Relaxed structures from a DFT study of interstitial Pt in GeSi (F-43m)

They can include metastable forms and reference structures, such as a clean host or a free molecule. Learned potentials proposed many of the starting structures, and made any amorphous part.

A periodic cell (Ge27PtSi27, charge +1, atomic moments summing to 0.6 μB), relaxed in r2SCAN:
55
Lattice="-8.3202 0 8.3202 0 8.3202 8.3202 -8.3202 8.3202 0" pbc="T T T"
Ge -2.802 2.798 0.02
Ge -8.335 5.641 2.706
Ge -2.785 0.035 2.765
Ge -5.565 2.804 2.76
Ge -0.032 2.783 2.761
Si -6.947 6.961 4.143
Si -4.173 4.177 4.15
Si -9.712 9.715 4.168
Ge -5.559 0.031 5.537
Ge -8.303 2.795 5.522
Ge -2.791 2.78 5.534
Ge -0.036 5.546 5.539
Ge -5.567 5.564 5.521
Ge -8.326 8.321 5.549
Ge -2.796 8.297 5.526
Ge -11.071 5.719 5.564
Ge -5.729 11.081 5.596
Si -6.931 4.171 6.916
Si -4.169 6.922 6.917
Si -12.476 9.711 6.929
Si -9.714 12.463 6.928
Si -9.652 6.938 6.99
Si -6.945 9.629 6.995
Ge -5.558 2.782 8.29
Ge -2.781 5.547 8.287
Ge -13.937 5.64 8.306
Ge -11.095 8.319 8.315
Ge -8.321 11.087 8.323
Ge -8.29 5.528 8.351
Ge -5.515 8.287 8.354
Si -9.726 4.173 9.71
Si -6.899 6.904 9.742
Si -12.503 6.959 9.694
Si -9.65 9.627 9.698
Si -15.303 9.74 9.658
Si -4.173 9.732 9.717
Si -12.488 12.488 9.658
Si -6.955 12.5 9.689
Si -9.754 15.304 9.655
Ge -11.038 11.089 10.918
Ge -13.927 8.354 11.034
Ge -11.124 5.563 11.075
Ge -8.288 8.285 11.126
Ge -13.834 13.829 11.128
Si -12.517 9.626 12.448
Si -9.614 12.505 12.412
Si -9.727 6.922 12.471
Si -6.927 9.729 12.47
Si -15.305 12.488 12.471
Si -12.497 15.303 12.465
Pt -11.74 11.728 13.234
Si -9.775 9.77 15.189
Si -15.31 15.303 15.208
Si -12.552 12.505 15.351
Ge -8.383 8.377 16.58
